NdAl2BO6 [R32] was studied in MACE-MPA-0 (machine-learned potential) (remark: not the ground state; without LO-TO splitting), where its highest Γ-point phonon frequency equals 877 1/cm.
Within PBE+U, tetragonal lead titanate [P4mm] is found to have a calculated lowest direct band-gap energy E_dir of 2.666 eV.
Within LDA (VWN), MgMnF4 [Cmmm] (uniaxial strain ∥ [010]: +1%) is found to have a calculated energy band gap of 2.0 eV.
Within GLLB-SC, SnGeSi10 [Cm] (-2% (100) biaxial strain) (remark: doubtful) is found to have an effective mass of electrons of 0.32 m_0.
YAl3O6 [C2/m] (-1.5% biaxial strain in the (001) plane) was studied in PBE, where its strain energy equals 5.799 meV/atom and its half-trace of the in-plane stress tensor (compression negative) equals -5.112 GPa.
InAlO3 [R-3c] was studied in MACE-MPA-0 (machine-learned potential), where its elastic stiffness c44 equals 77.74 GPa, its Hill-averaged Poisson ratio equals 0.370, its longitudinal wave velocity of the polycrystalline aggregate equals 6.277 km s⁻¹, its polycrystalline shear wave velocity equals 2.848 km s⁻¹ and its θD^el equals 439.9 K.
When Ge (Fd-3m) is measured, the Poisson's ratio is 0.27 (diamond, 300 K), the Knoop hardness is 7.65 GPa, the longitudinal speed of sound is 5.295 km/s (cubic, 0 K), the transverse speed of sound is 3.1 km/s (293 K) and the Debye temperature is 370 K (diamond). Within LDA, germanium-I is found to have a Hill-averaged Poisson ratio of 0.198, an estimated Vickers hardness (empirical correlation) of 8.312 GPa, a longitudinal wave velocity of the polycrystalline aggregate of 5.146 km s⁻¹, a polycrystalline shear wave velocity of 3.158 km s⁻¹ and a θD^el of 371.2 K.
Within PBEsol, PbSiS4 [I-4] (on the lattice of GeSiS4) (remark: without LO-TO splitting) is found to have a highest Γ-point phonon frequency of 550 1/cm.
Within BLYP, HfSi2O6 [C222] is found to have a V/N of 18 Å3/atom.
Within PBE+D3(BJ), TaReSe4 [P-6m2] is found to have a V/N of 20 Å3/atom.
Experimentally, unstrained Ag2O (Pn-3m) has a volume of 17.50 Å³/atom (diffraction). Within PBEsol, cubic silver oxide [Pn-3m] (+1.6% (110) biaxial strain) is found to have a V/N of 17 Å3/atom.
Within PBEsol, KAsO2 (potassium arsenite) [R-3m] is found to have an effective mass of electrons of 0.37 m_0.